DFT results

When SnAl$_2$MgN$_4$ (space group Pc) is calculated with r²SCAN, the shear modulus G is 96 GPa and the modulus of elasticity in tension is 243 GPa.
We ran HSE06 on InBiNa$_2$Te$_4$ (space group R-3m) and found that its theoretical E$_{gap}$ is 0.83 eV.
When NaBiCd$_4$O$_{10}$B$_2$ (space group Pnma) is calculated with r²SCAN, the mass density is 6.37 g/cm³, the energy relative to competing phases is 6 meV atom⁻¹ and the cohesive energy E$_c$ is 4.36 eV atom⁻¹.
We ran r²SCAN on the (2 2 1) Al$_3$Pa surface (space group Pm-3m) and found that its specific surface energy is 1.46 J/m2.
We ran rev-vdW-DF2 on Ac$_4$O$_3$I$_4$ (space group Pmm2) and found that its mass density is 7.39 g/cm³ and its energy relative to competing phases is 25 meV atom⁻¹.
We ran PET-MAD, by classical dynamics on Na$_{11}$Sb$_3$S$_{16}$ (space group P1) (element: Na, temperature: 600, vacancies: 2) and found that its log₁₀ of the sodium self-diffusion coefficient (or its upper limit) from molecular dynamics with a universal machine-learning potential at 600 K with 2% of Na sites vacant is -5.18 cm²/s, its log10 partial ionic conductivity of sodium at 600 K with 2% of Na sites unoccupied (MD with a universal ML force field, value or upper bound) is -0.17 S/cm and its Arrhenius barrier E$_{act}$ for Na diffusion at a vacancy fraction of 2% on Na sites, by MD with a universal ML force field is 0.17 eV.
We ran r²SCAN on AcBi12Sc11O36 (space group P1) and found that its shear modulus G is 54 GPa and its modulus of elasticity in tension is 135 GPa.
We ran r²SCAN on the (1 3 0) Zr$_3$N$_4$ surface (space group Cmcm) and found that its specific surface energy is 1.61 J/m2.
We ran r²SCAN on MoTi$_2$N$_3$ (space group P-3m1) and found that its shear modulus G is 165 GPa and its modulus of elasticity in tension is 422 GPa.
When TaBi$_6$O$_{12}$ (space group R-3) is calculated with r²SCAN, the shear modulus G is 31 GPa and the modulus of elasticity in tension is 81 GPa.
We ran r²SCAN on AgIr$_2$P$_2$Br (space group I4/mmm) and found that its shear modulus G is 36 GPa and its modulus of elasticity in tension is 95 GPa.
We ran r2SCAN+rVV10 on BaTe$_2$ (space group I4/mcm) and found that its volume per atom is 38.8 A^3/atom.
In experiments on TiTe2 (P-3m1), the volume is 26.76 Å³/atom (diffraction). We ran r2SCAN+D4 on 1T-TiTe$_2$ and found that its volume per atom is 27.7 A^3/atom.
We ran r²SCAN on the (4 0 -1) AlGa$_4$BeIr$_6$ surface (space group C2/m) and found that its specific surface energy is 1.77 J/m2.
When CuTaO3 (space group R-3c) is calculated with r2SCAN+rVV10, the bulk elastic modulus is 242 GPa.
When AlCuSi$_2$P$_4$ (space group I-42m) is calculated with r²SCAN, the net spin moment is 0.00 μB/atom.
We ran r²SCAN on SrK$_2$Si$_2$O$_6$ (space group C2/m) and found that its mass density is 2.92 g/cm³ and its cohesive energy E$_c$ is 5.52 eV atom⁻¹.
When Ga$_2$Ni (space group Im-3m) is calculated with r²SCAN, the enthalpy of formation is -0.26 eV atom⁻¹.
We ran r²SCAN on the (1 0 2) TaSc$_2$N$_3$ surface (space group Pnma) and found that its specific surface energy is 1.77 J/m2.
When CsIr4Ga2Sn2 (space group I4/mmm) is calculated with r²SCAN, the enthalpy of formation is -0.26 eV atom⁻¹.
In the lab, MoO3 (orthorhombic alpha-MoO3, Pnma) shows a smallest direct gap of 3.2 eV (nanostructure, diffuse reflectance spectroscopy). When MoO3 (space group P21) is calculated with HSE06, the theoretical direct band gap is 3.29 eV.
We ran HSE06+D3 on SnCa$_5$Te$_6$ (space group P-3m1) and found that its volume per atom is 30.6 A^3/atom.
When VMgP$_4$O$_{12}$ (space group C2/c) is calculated with r2SCAN+U, the mass density is 2.99 g/cm³ and the energy relative to competing phases is 8 meV atom⁻¹.
When Pd$_2$Ni$_{14}$B (space group I4/mmm) is calculated with r²SCAN, the enthalpy of formation is 0.04 eV atom⁻¹.
We ran HSE06 on ordered ZrSe$_{1.75}$S$_{0.25}$ (space group P3m1) and found that its theoretical E$_{gap}$ is 1.02 eV.
When the (1 1 1) Al$_7$Cu$_{24}$Te surface (space group Pm-3m) is calculated with r²SCAN, the specific surface energy is 1.26 J/m2.
We ran r²SCAN on NaGdCd10O8S4 (space group P1) and found that its energy relative to competing phases is 142 meV atom⁻¹.
We ran HSE06+D3 on zinc-blende Ge$_{0.5}$Si$_{0.5}$ (space group F-43m) and found that its theoretical direct band gap is 2.86 eV and its mass density is 4.03 g/cm³.
We ran r²SCAN on pyrite PtN$_2$ and found that its theoretical E$_{gap}$ is 1.66 eV.
When the (0 0 1) ordered PdGe$_{0.5}$Si$_{0.5}$ surface (space group P2$_1$/m) is calculated with r²SCAN, the work function Φ is 4.60 eV.
When Mo$_3$Gd$_{25}$O$_{48}$ (space group R-3) is calculated with r²SCAN (remark: the magnetic order is undecided), the net spin moment is 2.26 μB/atom.
When BaSb$_2$As (space group C2) is calculated with r2SCAN+rVV10, the bulk elastic modulus is 35 GPa.